Computed values

We ran r2SCAN on Zr2Ti4CuAgN2 (space group I4/mmm) and found that its mean atomic volume is 15.0 A^3/atom. When In2GaPSb2 (space group P3m1) is calculated with LDA, the mean atomic volume is 28.7 A^3/atom. We ran PBEsol on HgSiS (space group Pmn21) and found that its mean atomic volume is 20.5 A^3/atom. When Mg2Co3Ga (space group R-3m) (-2% biaxial strain parallel to (0001)) is calculated with HSE06 (remark: doubtful), the mean atomic volume is 14.6 A^3/atom. We ran MACE-MPA-0 (machine-learned potential) on CdZnSn2As4 (space group I-4) (at 3 GPa) and found that its mean atomic volume is 26.5 A^3/atom. We ran HSE06 on niobium metal (space group Fddd) (-0.75% biaxial strain parallel to (010)) and found that its mean atomic volume is 18.1 A^3/atom. Measurements on unstrained Nb (Im-3m) find a volume of 18.56 Å³/atom (diffraction). When In2AlP2As (space group P3m1) (-1.5% biaxial strain parallel to (0001)) is calculated with PBEsol, the mean atomic volume is 24.0 A^3/atom. We ran HSE06 on Cs3SO4Cl (space group P-43m) and found that its mean atomic volume is 28.8 A^3/atom. When Al4TiSnO10 (space group Amm2) is calculated with PBE0-1/3, the mean atomic volume is 10.4 A^3/atom. When CsInC2S6 (space group R-3) is calculated with PET-OMat-S (machine-learned potential), the mean atomic volume is 27.5 A^3/atom. We ran r2SCAN on Hg2Mg2Se3Te (space group P-4m2) (+1.6% biaxial strain in the (100) plane) and found that its mean atomic volume is 29.7 A^3/atom. We ran HSE06 on Pt2Cu2AsPS4 (space group Cm) (at 8 GPa) and found that its mean atomic volume is 16.1 A^3/atom.